Task: estimate the WC result for ordered Mg0.75Hg0.25Te (P-43m) (at 6 GPa).
Answer: average volume per atom 30 Å^3/atom

Task: estimate the mBEEF result for Sr2H4SeS3 (Cm) ([001] axis strained uniaxially by -1%).
Answer: computed minimum direct band gap 4.184 eV

Task: estimate the rigid-ion Morse (force field) result for CuAlSn2O6 (R3) (at 8 GPa) (remark: without LO-TO splitting).
Answer: maximum zone-center phonon frequency (no LO-TO splitting) 858 cm⁻¹

Q: What does HSE06 give for Sc3TaN4 (Cmmm)?
A: The computed band gap is 0.0 eV.

Task: estimate the GFN1-xTB (tight binding) result for B2NP (P3m1).
Answer: average volume per atom 9 Å^3/atom

Task: estimate the PBEsol+DMFT result for Sc4HfTiIr6 (C2/m).
Answer: long-time d-shell moment in the paramagnet (maximum over sites) 0.086 Bohr magnetons, instantaneous d-shell moment (maximum over sites) 1.545 Bohr magnetons and ratio of the quasiparticle effective mass to the band mass 1.032

Task: estimate the DD-RSH-CAM result for HgBr2 (P3m1).
Answer: computed band gap 3.5 eV
Experiment gives HgBr2 (Cmc21) a band gap of 3.3 eV.

Q: What does OFR2 give for YNi2In (P63/mmc)?
A: The density of states within about 0.2 eV of the Fermi energy is 0.703 states/eV per atom.

Q: What does M08-HX give for Pb3Hf2SnO9 (P3m1) (on the lattice of Pb3Hf2TiO9)?
A: The computed band gap is 6.9 eV.

Task: estimate the AM05 result for Pt4Zn6LiAu (I4/mmm).
Answer: density of states within about 0.4 eV of the Fermi energy 0.223 states/eV per atom

Q: What does r2SCAN give for LaInC (P4/nmm)?
A: The computed band gap is 0.0 eV.

Task: estimate the rVV10 result for Ag2WS4 (I-42m) (+3% uniaxial strain along [100]).
Answer: lowest optical phonon frequency at Γ (imaginary shown as negative) 40.75 cm⁻¹

Q: What does PET-OMAD-S (machine-learned potential) give for SrAg2Al3 (P6/mmm)?
A: The bulk modulus B is 72 GPa.

Task: estimate the PBEsol result for Ti2ZrC3 (Immm) (on the lattice of Ti2VC3).
Answer: computed band gap 0.0 eV

Q: What does r2SCAN give for NaMgSb (P4/nmm)?
A: The E_form is -0.7 eV atom⁻¹.

Task: estimate the SCAN result for GeTe (Cmc21).
Answer: density of states within about 0.2 eV of the Fermi energy 0.194 states/eV per atom and mean magnitude of the group velocity on the Fermi surface 5.546 10⁵ m/s